Simulation summary

A magnesium dopant on a titanium site (13-fold site) in Ru2 Ti3 Zr1 (P4/mmm) (1 of 12 replaced) was studied in hybrid DFT (HSE06) (remark: doubtful: it includes the strain energy of another functional's geometry), where its energy of substitution equals 0.71 eV.
A hafnium dopant on a niobium site in Nb1 W7 (P4/mmm) (1 of 4 replaced) was studied in BLYP, where its density of states within about 0.4 eV of the Fermi energy equals 0.427 states/eV per atom.
CoPdZn2 (P4/mmm) was studied in PBEsol+DMFT, where its highest long-lived on-site d-electron moment in the paramagnetic (PM) phase equals 0.314 μ_B, its max. d-shell μ<sub>inst</sub> equals 1.340 μ_B and its ratio of the quasiparticle effective mass to the band mass equals 1.622.
Within DFT-PBEsol, a nitrogen dopant on an oxygen site (site 4 of 5) in sodium triniobate (Pmmn) (1 of 32 replaced) (remark: doubtful) is found to have a theoretical largest eigenvalue gap in the neighborhood of the Fermi level of 1.259 eV.
Within HSE06+D3(BJ), a neutral selenium vacancy (site 7 of 7) in Hf1 S3 Se7 Sn4 (P3m1) (pure-element reservoirs, 45-atom supercell) (remark: doubtful: it includes the strain energy of another functional's geometry) is found to have an energy of formation of 1.70 eV.
Co1 Ir1 Ru2 (P-6m2) was studied in hybrid DFT (HSE06) (remark: doubtful: the cells may be in different spin or electronic states, so their differences needn't come from the stated change), where its density of states within about 0.4 eV of the Fermi energy equals 0.671 states/eV per atom, its spin polarization around the Fermi energy equals -4.41 % and its largest atomic spin magnetic moment equals 2.187 μ_B.
Within hybrid DFT (HSE06), the (100) surface of Ba2YO3F (P4/nmm) (4.3 Å film) is found to have a surface energy σ of 0.56 J/m².
Within r2SCAN0, chalcopyrite CuBSe2 (I-42d) is found to have a theoretical largest eigenvalue gap in the neighborhood of the Fermi level of 3.222 eV and a theoretical E<sub>LUMO</sub> − E<sub>HOMO</sub> of 3.222 eV.
Within DFT-PBEsol, the (110) surface of Zr3RhN (Cmcm) (12.5 Å film) is found to have a density of states within about 0.2 eV of the Fermi energy of 0.765 states/eV per atom.
Li2 Nb1 O3 (0 1 0) (C2/m) (13.2-Å-thick slab) was studied in HSE12+SOC, where its electron affinity equals 2.38 eV.
Within DFT-PBEsol, a neutral platinum antisite on the tantalum site in Co4 Mo1 Pt2 Ta1 (Amm2) (pure-element reservoirs, 32-atom supercell) is found to have an energy of formation of 2.39 eV.
Ag1 Co1 Ti4 (P4/mmm) was studied in DFT-PBEsol, where its density of states within about 0.2 eV of the Fermi energy equals 0.670 states/eV per atom, its spin polarization around the Fermi energy equals -0.11 %, its G<sub>VRH</sub> equals 61.95 GPa, its E<sub>VRH</sub> equals 162.0 GPa, its second-order elastic constant C<sub>11</sub> equals 236.9 GPa and its second-order elastic constant C<sub>12</sub> equals 77.70 GPa.
Within DFT-PBEsol, Ir1 Ti1 V2 (Ama2) is found to have a mean atomic volume of 13.8 Å³/atom.
Fe1 K1 Mo2 O8 (P-3) was studied in PBEsol+DMFT, where its highest long-lived on-site d-electron moment in the paramagnetic (PM) phase equals 4.655 μ_B and its max. d-shell μ<sub>inst</sub> equals 4.689 μ_B.
Cu1 Mg1 Si1 (P31m) was studied in DFT (r2SCAN), where its density of states within about 0.4 eV of the Fermi energy equals 0.372 states/eV per atom.
La substituting for Ba in BaGa3Al4 (P4/mmm) (1 in 4) was studied in HSE12, where its density of states within about 0.4 eV of the Fermi energy equals 0.219 states/eV per atom.
Within DFT (r2SCAN), BaCaAl4O8 (Pm) (remark: doubtful) is found to have a harmonic mean of the directional hole effective masses of 2.627 m_e.
A scandium dopant on an yttrium site in Y1 Zn2 Zr1 (Fm-3m) (1 of 8 replaced) was studied in DFT (r2SCAN), where its density of states within about 0.4 eV of the Fermi energy equals 0.837 states/eV per atom.
PbCd3Se2S2 (Cm) was studied in DFT (r2SCAN), where its S-wave velocity of the polycrystalline material equals 1.402 km/s and its elastic-constant Debye temperature T<sub>D</sub> equals 154.7 K.
Within HSEsol, Ir1 N2 Sr2 (0 0 1) (I4/mmm) (12.4-Å-thick slab) is found to have a vacuum work function of 1.45 eV.
Within DFT (r2SCAN), the (11-20) surface of B4PAs2Sb (R3m) (3.4 Å film) is found to have a surface energy σ of 0.98 J/m².
Cu1 Ni4 (1 1 0) (I4/m) (11.7-Å-thick slab) was studied in hybrid DFT (HSE06) (remark: doubtful), where its vacuum work function equals 3.97 eV.
Within MS0, a neutral yttrium antisite on the indium site (site 2 of 2) in Cl6 Cs1 In2 Y1 (R3) (pure-element reservoirs, 30-atom supercell) (remark: doubtful: it includes the strain energy of another functional's geometry) is found to have an energy of formation of -0.41 eV.
Experimentally, Y2O3 (Ia-3) has a volume of 14.90 Å³/atom (295 K, diffraction). Gd2S3-type yttrium(III) oxide was studied in DFT-PBEsol, where its mean atomic volume equals 12.5 Å³/atom.